Calculated properties

Crystal & Space group & Case & lab value & Functional & Volume [A^3/atom] \\
\hline
ordered WGe0.5Si1.5 & Cmmm & -2% uniaxial deformation along [100] & - & SevenNet-0 (machine-learned potential) & 14 \\
TaWMo & Fmm2 & +1.5% uniaxial strain along [100] & - & PET-OMat-S (machine-learned potential) & 17 \\
Zr3N2O3 & Cmc21 & - & - & DFT (PBEsol) & 14 \\
AlN & - & -3% isotropic strain within the (11-20) plane & unstrained AlN (P63mc): volume 10.43 Å³/atom (diffraction) & MEAM (force field) & 10 \\